First-principles data

Crystal & Symmetry & System & Functional & Remark & Result & experiment \\
\hline
Ni2SeTe & - & ultrathin sheet, uniaxial strain of +1.2% parallel to the shortest primitive vector & GGA-PBE & doubtful & WF 4.91 eV & - \\
ZnY6SiN8 & Pm & - & GGA-PBE & doubtful: it includes the strain energy of another functional's geometry & formation energy per atom -1.24 eV/atom & - \\
Hf4ZnSi & I422 & [110] axis strained uniaxially by -1% & GGA-PBE & - & cell length a 6.592 Å; cell length c 5.276 Å; density 11.70 g cm⁻³; average nearest-neighbor distance ⟨d_NN⟩ 2.759 Å; shortest bond length from Zn to its first coordination sphere 2.638 Å; distance from zinc to the furthest atom in its first coordination sphere 2.828 Å & - \\
alpha-boron & - & (10-10)-plane biaxial strain: -0.8% & r²SCAN & - & electron band mass 0.65 m0 & unstrained B (β-rhombohedral, R-3m): electron mass 4.5 m_e \\
GaSn2 & Fm-3m & - & GGA-PBEsol & - & atomic volume 26.1 Å³/atom & - \\
Na8IrPtO8 & P4/m & +3.6% uniaxial strain along [110], other dimensions held & PET-OMAD-S (machine-learned potential) & - & strain-induced change in total energy 4.549 meV atom⁻¹; tension-positive uniaxial stress 2.820 GPa & - \\
PtReSe2Te2 & Pm & - & vdW-DF-cx & - & atomic volume 23.1 Å³/atom & - \\
Ge2SeTe & Pmn21 & strained +2.25% in shear between [001] and [010] & r2SCAN+rVV10 & - & electron band mass 0.35 m0 & - \\
SrTiO3 & Amm2 & on the lattice of BaTiO3 & GGA-PBEsol & - & average nearest-neighbor distance ⟨d_NN⟩ 2.038 Å; mean Sr-site bond distance (CN = 12) 2.838 Å & - \\
Ga7AlAs8 & Pm & - & r²SCAN & - & calculated energy band gap 1.07 eV & - \\
TiTaNbC3 & I4mm & [110] axis strained uniaxially by -0.5% & r²SCAN & - & N(E) within ~0.2 eV of E_F 0.315 states/eV per atom; strain-induced change in total energy 0.572 meV atom⁻¹; tension-positive uniaxial stress -3.169 GPa & - \\
Sn4SeSTe2 & P2/m & lattice parameters set to Pb4SeSTe2 values & GGA-PBEsol & - & average nearest-neighbor distance ⟨d_NN⟩ 3.055 Å; mean Sn-site bond distance (CN = 6) 3.113 Å & - \\
MgBa6Sc & P-6m2 & - & PET-MAD-S 1.6 (machine-learned potential) & without LO-TO splitting & highest Γ-point phonon frequency 116 cm⁻¹ & - \\
GeSi4C4Sn & Imm2 & - & GGA-PBE & - & cell length a 3.122 Å; b lattice parameter 18.04 Å; cell length c 4.653 Å; density 4.459 g cm⁻³; average nearest-neighbor distance ⟨d_NN⟩ 1.991 Å & - \\
PtPdSe2S2 & P-1 & [001] axis strained uniaxially by -3% & rev-vdW-DF2 & - & atomic volume 20.6 Å³/atom & - \\
Zr2Nb3CN4 & Immm & - & GGA-PBE & doubtful: the k-mesh, or the interpolation on it, may be too coarse & N(E) within ~0.2 eV of E_F 0.421 states/eV per atom & - \\
Cs3HI2 & P4/mmm & - & r2SCAN+D3(BJ) & - & calculated E_g (direct) 3.367 eV & - \\
YInGa2O6 & P-3m1 & - & SevenNet-l3i5+D3(BJ) (machine-learned potential) & - & Hill shear modulus 69.08 GPa; polycrystalline Young's modulus (Hill) 182.1 GPa; elastic stiffness c11 239.7 GPa; elastic stiffness c12 124.6 GPa; elastic stiffness c13 131.3 GPa; elastic stiffness c33 244.9 GPa & - \\
Au2GeO2 & C2/c & - & HSE06@PBE & - & calculated E_g (direct) 1.560 eV & - \\
CaMn2SbBi & P3m1 & [11-20] axis strained uniaxially by -1.6% & GGA-PBEsol & - & largest atomic spin magnetic moment 3.734 Bohr magnetons & - \\
GeSi3O8 & C2 & - & SevenNet-0 (machine-learned potential) & - & atomic volume 15.4 Å³/atom & - \\
hexagonal close-packed lead & - & - & SevenNet-l3i5 (machine-learned potential) & - & atomic volume 32.0 Å³/atom & volume 29.31 Å³/atom (diffraction) \\
Ge2PBr & - & sheet, -2.4% uniaxial strain along a shortest lattice vector & GGA-PBE & - & electron band mass 0.49 m0 & - \\
A15 trichromium silicide & - & - & GGA-PBEsol & - & atomic volume 11.1 Å³/atom & volume 11.81 Å³/atom (diffraction) \\
SnGe3Si2N8 & Pm & +2.4% strain along the [100] axis, no transverse cell relaxation & GGA-PBEsol & - & average nearest-neighbor distance ⟨d_NN⟩ 1.811 Å; shortest bond length from Si to its first coordination sphere 1.752 Å; distance from silicon to the furthest atom in its first coordination sphere 1.817 Å & - \\
BiNbC2 & P63mc & - & HSEsol & - & calculated energy band gap 0.83 eV & - \\
WGeSi & I4mm & - & GGA-PBEsol & - & elastic stiffness c13 106.6 GPa; elastic stiffness c33 459.3 GPa; elastic stiffness c44 179.0 GPa & - \\
LiGa & Fd-3m & - & MACE-MPA-0 (machine-learned potential) & - & atomic volume 15.2 Å³/atom & volume 14.67 Å³/atom (diffraction) \\
InN (indium nitride) & F-43m & - & GGA-PBEsol & - & Hill shear modulus 52.79 GPa; polycrystalline Young's modulus (Hill) 140.1 GPa; E − E_WZ 10.69 meV atom⁻¹; Poisson's ratio ν_H in the Hill approximation 0.327; Vickers hardness (empirical model) 7.971 GPa; longitudinal wave velocity of the polycrystalline aggregate 5.455 km s⁻¹ & InN (P63mc): Vickers hardness 11.2 GPa \\
TaSi2 (tantalum disilicide) & I4/mmm & - & SevenNet-l3i5 (machine-learned potential) & - & lowest optical phonon frequency at Γ (imaginary shown as negative) 272.3 cm⁻¹ & - \\
spinel cadmium indate & Fd-3m & - & GGA-PBEsol & - & formation energy per atom -1.53 eV/atom & - \\
GaAlSb2 & P-4m2 & - & GGA-PBE & - & atomic volume 30.3 Å³/atom & - \\